DFT results

| formula | symmetry | system | functional | remark | result | lab value |
|---|---|---|---|---|---|---|
| spinel cadmium gallate | Fd-3m, no. 227 | -2% uniaxial strain along [110] | GGA-PBE | - | crystal density 6.335 g/cm^3; average nearest-neighbour interatomic distance 2.046 Å; distance from gallium to the closest atom in its first coordination shell 2.022 Å; distance from gallium to the furthest atom in its first coordination sphere 2.055 Å; mean transverse strain ε_trans 0.667 % | unstrained CdGa2O4 (spinel, Fd-3m): density 6.62 g/cm³ (X-ray density) |
| PtSeTe4Zn4 | P4mm, no. 99 | - | GGA-PBE | - | crystal density 7.164 g/cm^3; average nearest-neighbour interatomic distance 2.688 Å; unit-cell parameter a 3.902 Å; unit-cell edge length c 15.93 Å; ⟨dNN⟩ (Pt site, 5-fold coordination) 2.693 Å | - |
| IInPSc | P4mm, no. 99 | - | rev-vdW-DF2 | - | crystal density 4.404 g/cm^3; average nearest-neighbour interatomic distance 2.854 Å; unit-cell parameter a 3.688 Å; unit-cell edge length c 8.808 Å; ⟨dNN⟩ (Sc site, 5-fold coordination) 2.686 Å | - |
| K2Au2GeSe4 | Fddd | - | GGA-PBE | - | crystal density 5.334 g/cm^3; average nearest-neighbour interatomic distance 2.659 Å; unit-cell parameter a 6.512 Å; b lattice parameter 13.98 Å; unit-cell edge length c 23.54 Å; ⟨dNN⟩ (Au site, 2-fold coordination) 2.455 Å | - |
| Mg5S4Se | Imm2, no. 44 | - | r2SCAN meta-GGA | - | crystal density 2.348 g/cm^3; average nearest-neighbour interatomic distance 2.458 Å; unit-cell parameter a 4.037 Å; b lattice parameter 20.20 Å; unit-cell edge length c 5.702 Å; ⟨dNN⟩ (Mg site, 4-fold coordination) 2.473 Å | - |
| C5Hf6N | P-3m1, no. 164 | - | r2SCAN meta-GGA | - | crystal density 12.88 g/cm^3; average nearest-neighbour interatomic distance 2.282 Å; unit-cell parameter a 3.267 Å; ⟨dNN⟩ (Hf site, 6-fold coordination) 2.309 Å | - |
| K6PSbTe8 | Amm2, no. 38 | - | r2SCAN meta-GGA | - | crystal density 3.783 g/cm^3; average nearest-neighbour interatomic distance 2.933 Å; unit-cell parameter a 12.15 Å; b lattice parameter 11.94 Å; unit-cell edge length c 8.521 Å; mean distance between the K site and its first-shell neighbors 3.987 Å | - |
| cubic yttrium(III) oxide | - | -1.2% biaxial strain in the (001) plane | r2SCAN meta-GGA | - | crystal density 5.083 g/cm^3; average nearest-neighbour interatomic distance 2.240 Å; distance from yttrium to the closest atom in its first coordination shell 2.234 Å; distance from yttrium to the furthest atom in its first coordination sphere 2.334 Å; lattice strain Δd/d0 of the (001) planes 1.196 % | unstrained Y2O3 (Ia-3): density 5.01 g/cm³ (298 K) |
| AlFe3O6 | R3, no. 146 | - | GGA-PBE | - | crystal density 4.924 g/cm^3; average nearest-neighbour interatomic distance 1.913 Å; unit-cell parameter a 4.975 Å; unit-cell edge length c 13.71 Å; ⟨dNN⟩ (Al site, 6-fold coordination) 1.934 Å | - |
| KC8 (potassium graphite) | P6/mmm, no. 191 | - | GGA-PBEsol | - | crystal density 2.009 g/cm^3; average nearest-neighbour interatomic distance 1.604 Å; unit-cell parameter a 4.969 Å; unit-cell edge length c 5.225 Å; ⟨dNN⟩ (K site, 12-fold coordination) 2.981 Å | - |
| ZrGeSi2O8 | P1 | - | GGA-PBEsol | - | crystal density 2.807 g/cm^3; average nearest-neighbour interatomic distance 1.677 Å; unit-cell parameter a 7.421 Å; b lattice parameter 7.456 Å; unit-cell edge length c 9.068 Å | - |
| Al5As6Ga | Cm, no. 8 | - | r2SCAN meta-GGA | - | crystal density 3.961 g/cm^3; average nearest-neighbour interatomic distance 2.456 Å; unit-cell parameter a 17.47 Å; b lattice parameter 4.016 Å; unit-cell edge length c 8.031 Å; lattice angle β of the conventional cell 103.3 degrees | - |
| Ca2MgMoO6 | I4/m | - | GGA-PBE | - | crystal density 4.158 g/cm^3; average nearest-neighbour interatomic distance 2.038 Å; unit-cell parameter a 5.476 Å; unit-cell edge length c 7.896 Å; ⟨dNN⟩ (Ca site, 12-fold coordination) 2.772 Å | - |
| CsAlSiO4 | P63 | - | r2SCAN meta-GGA | - | crystal density 3.681 g/cm^3; average nearest-neighbour interatomic distance 1.857 Å; unit-cell parameter a 5.455 Å; unit-cell edge length c 8.820 Å; ⟨dNN⟩ (Cs site, 9-fold coordination) 3.255 Å | - |
| Fe2MnPd8Pt | Pmm2, no. 25 | - | GGA-PBEsol | - | crystal density 11.87 g/cm^3; average nearest-neighbour interatomic distance 2.693 Å; unit-cell parameter a 3.838 Å; b lattice parameter 3.841 Å; unit-cell edge length c 11.51 Å; ⟨dNN⟩ (Pd site, 12-fold coordination) 2.714 Å | - |
| B2 CuSc | - | - | GGA-PBEsol | - | crystal density 5.478 g/cm^3; average nearest-neighbour interatomic distance 2.775 Å; unit-cell parameter a 3.204 Å; ⟨dNN⟩ (Cu site, 8-fold coordination) 2.775 Å | a = 3.257 Å (experimental lattice constant quoted from earlier work) |
| NaCl-type lanthanum phosphide | - | - | GGA-PBEsol | - | crystal density 5.271 g/cm^3; average nearest-neighbour interatomic distance 2.991 Å; unit-cell parameter a 5.982 Å; ⟨dNN⟩ (P site, 6-fold coordination) 2.991 Å | density 5.22 g/cm³, a = 6.01 Å (rock-salt) |
| AgCl | P63mc | - | GGA-PBE | - | crystal density 4.293 g/cm^3; average nearest-neighbour interatomic distance 2.617 Å; unit-cell parameter a 4.300 Å; unit-cell edge length c 6.924 Å; minimum nearest-neighbour distance for Ag 2.617 Å | AgCl (face centered cubic, Fm-3m): density 5.56 g/cm³ |
| CdGa4MgO8 | F-43m, no. 216 | +1% uniaxial strain along [110] | GGA-PBEsol | - | crystal density 5.837 g/cm^3; average nearest-neighbour interatomic distance 2.007 Å; distance from cadmium to the closest atom in its first coordination shell 2.107 Å; distance from cadmium to the furthest atom in its first coordination sphere 2.107 Å; mean transverse strain ε_trans -0.329 % | - |
| Ag2BrF | P4/mmm, no. 123 | - | GGA-PBEsol | - | crystal density 6.889 g/cm^3; average nearest-neighbour interatomic distance 2.575 Å; unit-cell parameter a 3.838 Å; unit-cell edge length c 5.150 Å; ⟨dNN⟩ (Ag site, 6-fold coordination) 2.667 Å | - |
| Ba3GeSe4 | P4/mmm | - | r2SCAN meta-GGA | - | crystal density 4.928 g/cm^3; average nearest-neighbour interatomic distance 3.085 Å; unit-cell parameter a 4.581 Å; unit-cell edge length c 12.85 Å; ⟨dNN⟩ (Ba site, 6-fold coordination) 3.257 Å | - |
| CsCuN2Zr | P-4m2, no. 115 | - | GGA-PBEsol | - | crystal density 5.413 g/cm^3; average nearest-neighbour interatomic distance 2.312 Å; unit-cell parameter a 3.780 Å; unit-cell edge length c 6.777 Å; ⟨dNN⟩ (Zr site, 4-fold coordination) 2.122 Å | - |
| AgFe2LiO6 | R32, no. 155 | - | GGA-PBEsol | - | crystal density 5.736 g/cm^3; average nearest-neighbour interatomic distance 1.903 Å; unit-cell parameter a 5.088 Å; unit-cell edge length c 12.49 Å; ⟨dNN⟩ (Fe site, 6-fold coordination) 1.864 Å | - |
| Hf3N6Nb2Si | P-3m1, no. 164 | - | r2SCAN meta-GGA | - | crystal density 10.73 g/cm^3; average nearest-neighbour interatomic distance 2.141 Å; unit-cell parameter a 3.096 Å; unit-cell edge length c 15.54 Å; ⟨dNN⟩ (Si site, 6-fold coordination) 2.049 Å | - |
| Al2N7Sc4Y | R3m, no. 160 | - | GGA-PBE | - | crystal density 4.495 g/cm^3; average nearest-neighbour interatomic distance 2.211 Å; unit-cell parameter a 3.161 Å; unit-cell edge length c 53.88 Å; ⟨dNN⟩ (Y site, 6-fold coordination) 2.350 Å | - |
| MgHg2N2 | P-3m1 | - | GGA-PBE | - | crystal density 10.26 g/cm^3; average nearest-neighbour interatomic distance 2.323 Å; unit-cell parameter a 3.434 Å; unit-cell edge length c 7.191 Å; ⟨dNN⟩ (Hg site, 3-fold coordination) 2.384 Å | - |
| FeLa2O6V | P4/mmm, no. 123 | - | GGA-PBE | - | crystal density 6.717 g/cm^3; average nearest-neighbour interatomic distance 2.089 Å; unit-cell parameter a 3.839 Å; unit-cell edge length c 8.063 Å; ⟨dNN⟩ (Fe site, 6-fold coordination) 1.968 Å | - |
| MnW | Pm-3m, no. 221 | - | GGA-PBEsol | not the ground state | crystal density 15.14 g/cm^3; average nearest-neighbour interatomic distance 2.572 Å; unit-cell parameter a 2.969 Å; minimum nearest-neighbour distance for W 2.572 Å | - |
| A15 HgZr3 | - | - | GGA-PBEsol | - | crystal density 9.347 g/cm^3; average nearest-neighbour interatomic distance 2.843 Å; unit-cell parameter a 5.523 Å; ⟨dNN⟩ (Hg site, 12-fold coordination) 3.088 Å | a = 5.558 Å (cubic, X-ray diffraction) |
| CoMn | P-6m2 | - | GGA-PBE | doubtful | crystal density 9.089 g/cm^3; average nearest-neighbour interatomic distance 2.434 Å; unit-cell parameter a 2.467 Å; unit-cell edge length c 3.948 Å; ⟨dNN⟩ (Mn site, 12-fold coordination) 2.450 Å | - |
| Hf2MoO8Ti | P-4m2, no. 115 | - | GGA-PBEsol | - | crystal density 8.520 g/cm^3; average nearest-neighbour interatomic distance 2.027 Å; unit-cell parameter a 3.491 Å; unit-cell edge length c 10.06 Å; ⟨dNN⟩ (Mo site, 4-fold coordination) 2.034 Å | - |
| CdCuS2 | R3m, no. 160 | - | GGA-PBE | - | crystal density 4.624 g/cm^3; average nearest-neighbour interatomic distance 2.357 Å; unit-cell parameter a 3.903 Å; unit-cell edge length c 19.61 Å; ⟨dNN⟩ (Cu site, 4-fold coordination) 2.323 Å | - |